DFT results

With PBE, we obtain for Bi₂FeAlO₆ (space group #146) (ε_[11̄00] = -1.2%, uniaxial) (remark: not the ground state) a magnetic moment of 0.50 μB/atom.
Calculations on IrNi2Au (space group Pmmm) with MS2 (remark: doubtful) yield a magnetic moment of 0.44 μB/atom.
Calculations on VSnS₄ (space group #164) with r²SCAN yield a magnetic moment of 0.17 μB/atom.
With PBEsol, we obtain for FeCo₃PtNi₃ (space group #115) a magnetic moment of 1.25 μB/atom.
With PBE, we obtain for Nb13Mn8Al9 (space group R3m) a magnetic moment of 0.00 μB/atom.
With PBEsol, we obtain for NiFe (space group #99) a magnetic moment of 1.59 μB/atom. When NiFe (alloy, Fm-3m) is measured, the saturation moment per atom is 1.64 μB (magnetic induction).
Calculations on GdRuGeSi (space group #71) with PBE+U yield a magnetic moment of 0.01 μB/atom.
Calculations on Na6MnO4 (space group P63mc) with PBE yield a magnetic moment of 0.45 μB/atom.
Calculations on RbVO3 (space group Pbcm) with r²SCAN yield a magnetic moment of 0.00 μB/atom.
Calculations on CaMn₂PbO₆ (space group #38) with PBE+U yield a magnetic moment of 0.60 μB/atom.
With rSCAN, we obtain for fcc Ni (FM) a magnetic moment of 0.73 μB/atom. Measurements on Ni (Fm-3m) find a saturation moment per atom of 0.606 μB (at absolute zero).
With PBEsol, we obtain for a sheet of VSe2 (+2% biaxial strain in its plane) a magnetic moment of 0.33 μB/atom.
With LDA, we obtain for CuCoPtNi (space group #47) (ε_biax = +1.5% in the (100) plane, all other strains zero) a magnetic moment of 0.66 μB/atom.
With revTPSS, we obtain for CoNiSi (space group #156) (at the lattice parameters of PtNiSi) a magnetic moment of 0.32 μB/atom.
With AM05, we obtain for CaRuO2S (space group P4/mmm) (remark: doubtful) a magnetic moment of 0.13 μB/atom.
With PBE, we obtain for Ta2CrFe3 (space group Cmcm) a magnetic moment of 0.16 μB/atom.
With LDA, we obtain for AuInCr₄S₈ (space group #216) a magnetic moment of 0.85 μB/atom.
Calculations on MnFe₅ (space group #164) (biaxially strained by -1.5% in the (0001) plane) with r²SCAN yield a magnetic moment of 2.02 μB/atom.
Calculations on Mn₃Sn₂O₉ (space group #9) with PBE+U yield a magnetic moment of 0.64 μB/atom.
With LDA, we obtain for CdCuGa₄O₈ (space group #216) a magnetic moment of 0.07 μB/atom.
Calculations on Mn₂PtNi₅ (space group #123) with LDA yield a magnetic moment of 1.05 μB/atom.
Calculations on Rb₂CoSe₂O₆ (space group #12) with PBE+U yield a magnetic moment of 0.00 μB/atom.
With PBEsol, we obtain for MgMnTe₄ (space group #14) a magnetic moment of 0.18 μB/atom.
Calculations on GdYNi₇ (space group #166) with PBE+U yield a magnetic moment of 0.64 μB/atom.
Calculations on VNi₄ZnO₈ (space group #216) with PBE+U yield a magnetic moment of 0.50 μB/atom.
Calculations on Fe2Pt3Ni3 (space group C2/m) (+2% biaxial strain in the (001) plane, other dimensions held) with PBE yield a magnetic moment of 1.08 μB/atom.
Calculations on Fe₂CoNi₂ (space group #166) with PBE yield a magnetic moment of 1.57 μB/atom.
With r²SCAN, we obtain for MgMnO₂ (space group #12) a magnetic moment of 0.00 μB/atom.
Calculations on MnFe₄Co₂ (space group #42) with LDA yield a magnetic moment of 1.96 μB/atom.
With PBE, we obtain for RuNbO₄ (space group #65) a magnetic moment of 0.17 μB/atom.
Calculations on LaCrGe₃ (space group #194) (biaxially strained by -2% in the (0001) plane) with revPBE yield a magnetic moment of 0.25 μB/atom. Measurements on unstrained LaCrGe3 (hexagonal, P63/mmc) find a saturation moment per atom of 0.24 μB (magnetization).
Calculations on TaTiO₄ (space group #65) (biaxially strained by -1.5% in the (100) plane) with PBE yield a magnetic moment of 0.11 μB/atom.